Simulation summary

According to PBE, TiCoSi (P-62m, hexagonal) (+1% biaxial strain in the (0001) plane) (remark: without LO-TO splitting) has a highest optical phonon frequency at Γ of 430 cm^-1.

At the PBE level, Ca2AuN (Fm-3m, cubic) (remark: without LO-TO splitting) shows a highest optical phonon frequency at Γ of 214 cm^-1.

Experiment gives Si0.5Ge0.5 (diamond-type random alloy, Fd-3m) a highest zone-centre phonon of 490 cm⁻¹ (film, 300 K, Raman scattering). According to PBE, SiGe (Pmma) (remark: without LO-TO splitting) has a highest optical phonon frequency at Γ of 465 cm^-1.

At the PBEsol level, TaHfCN (P3m1) (on the lattice of TaNbCN) (remark: without LO-TO splitting) shows a highest optical phonon frequency at Γ of 703 cm^-1.

According to PET-OMat-S (machine-learned potential), Li3Sb (Fm-3m, cubic) (remark: without LO-TO splitting) has a highest optical phonon frequency at Γ of 333 cm^-1.

In experiments on unstrained Te (crystalline tellurium (helical chains), P3121), the highest zone-centre phonon is 144 cm⁻¹ (Raman spectroscopy). According to PET-OMAD-S+D3(BJ) (machine-learned potential), trigonal Te (P3_221, trigonal) (+0.8% uniaxial strain along [11-20]) (remark: doubtful; without LO-TO splitting) has a highest optical phonon frequency at Γ of 107 cm^-1.

At the PBE level, ZrNiGe half-Heusler (remark: without LO-TO splitting) shows a highest optical phonon frequency at Γ of 243 cm^-1.

According to SevenNet-0 (machine-learned potential), Sc3MnBC3 (Cm) (remark: without LO-TO splitting) has a highest optical phonon frequency at Γ of 1022 cm^-1.

According to PBEsol, Al3SbAs2 (P3m1, trigonal) (remark: without LO-TO splitting) has a highest optical phonon frequency at Γ of 367 cm^-1.

According to PBEsol, a sheet of WSSe (remark: without LO-TO splitting) has a highest optical phonon frequency at Γ of 406 cm^-1.

As measured, unstrained SrTiO3 (cubic perovskite, Pm-3m) has a highest zone-centre phonon of 546 cm⁻¹ (earlier experimental reports). According to PBEsol, SrTiO3 (P4mm, tetragonal) (+1.6% biaxial strain in the (001) plane) (remark: without LO-TO splitting) has a highest optical phonon frequency at Γ of 535 cm^-1.

At the LDA level, a nanosheet of ordered Hf0.5Zr0.5Se2 (+3% biaxial strain in its plane) (remark: without LO-TO splitting) shows a highest optical phonon frequency at Γ of 232 cm^-1.

At the PBEsol level, AgCoO2 (R-3m, rhombohedral) (+4.5% shear strain between [0001] and [11-20]) (remark: without LO-TO splitting) shows a highest optical phonon frequency at Γ of 624 cm^-1.

According to LDA, B2 CoAl (remark: without LO-TO splitting) has a highest optical phonon frequency at Γ of 351 cm^-1.

According to PBEsol, BaSbCl (Cc, monoclinic) (+1% uniaxial strain along [010]) (remark: without LO-TO splitting) has a highest optical phonon frequency at Γ of 159 cm^-1.

At the PET-MAD-S 1.6 (machine-learned potential) level, NaCuI2 (P4/mmm, tetragonal) (remark: without LO-TO splitting) shows a highest optical phonon frequency at Γ of 194 cm^-1.

At the PBE level, ordered CdS0.5Se0.5 (P3m1, trigonal) (+3% biaxial strain in the (11-20) plane) (remark: without LO-TO splitting) shows a highest optical phonon frequency at Γ of 232 cm^-1.

According to PET-MAD-S 1.6 (machine-learned potential), GaAlN2 (R3m) (remark: without LO-TO splitting) has a highest optical phonon frequency at Γ of 721 cm^-1.

At the MACE-MPA-0 (machine-learned potential) level, Mg3SnZn2O6 (Cm, monoclinic) (remark: without LO-TO splitting) shows a highest optical phonon frequency at Γ of 545 cm^-1.

At the PET-OMat-S (machine-learned potential) level, a nanosheet of Sn2GeSe6 (remark: without LO-TO splitting) shows a highest optical phonon frequency at Γ of 264 cm^-1.

At the SevenNet-0 (machine-learned potential) level, a nanosheet of ZrNCl (-1.5% uniaxial strain in its plane, at right angles to a shortest lattice vector) (remark: without LO-TO splitting) shows a highest optical phonon frequency at Γ of 526 cm^-1.

According to PET-OMat-S (machine-learned potential), PdMnSb (F-43m, cubic) (on the lattice of NiMnSb) (remark: without LO-TO splitting) has a highest optical phonon frequency at Γ of 251 cm^-1.

Experiment gives MoSi2 (I4/mmm) a highest zone-centre phonon of 440 cm⁻¹ (Raman scattering). At the SevenNet-0 (machine-learned potential) level, alpha-MoSi2 (I4/mmm, tetragonal) (remark: without LO-TO splitting) shows a highest optical phonon frequency at Γ of 340 cm^-1.

At the PET-OMat-S (machine-learned potential) level, ScNbO4 (P-4m2) (remark: without LO-TO splitting) shows a highest optical phonon frequency at Γ of 629 cm^-1.

According to PET-OMat-S (machine-learned potential), Cu5NiSn2 (Amm2, orthorhombic) (remark: without LO-TO splitting) has a highest optical phonon frequency at Γ of 223 cm^-1.

At the GFN1-xTB (tight binding) level, ordered Sn0.125Si0.875 (R3, rhombohedral) (remark: without LO-TO splitting) shows a highest optical phonon frequency at Γ of 463 cm^-1.

According to PBEsol, BiAlS3 (R3c, rhombohedral) (remark: without LO-TO splitting) has a highest optical phonon frequency at Γ of 345 cm^-1.

At the PET-OMAD-S (machine-learned potential) level, TaSi3C4 (P3m1, trigonal) (remark: without LO-TO splitting) shows a highest optical phonon frequency at Γ of 872 cm^-1.

According to SevenNet-l3i5 (machine-learned potential), TiW (Pm-3m) (remark: without LO-TO splitting) has a highest optical phonon frequency at Γ of 214 cm^-1.

At the PBE level, rock-salt HfN (remark: without LO-TO splitting) shows a highest optical phonon frequency at Γ of 490 cm^-1.

Experiment gives InN (F-43m) a highest zone-centre phonon of 457 cm⁻¹ (film, Raman scattering). At the SevenNet-0 (machine-learned potential) level, rock-salt InN (+1.5% biaxial strain in the (001) plane, other dimensions held) (remark: without LO-TO splitting) shows a highest optical phonon frequency at Γ of 274 cm^-1.

According to PBEsol, InGa2AlO6 (R3, rhombohedral) (+2.4% biaxial strain in the (0001) plane) (remark: without LO-TO splitting) has a highest optical phonon frequency at Γ of 631 cm^-1.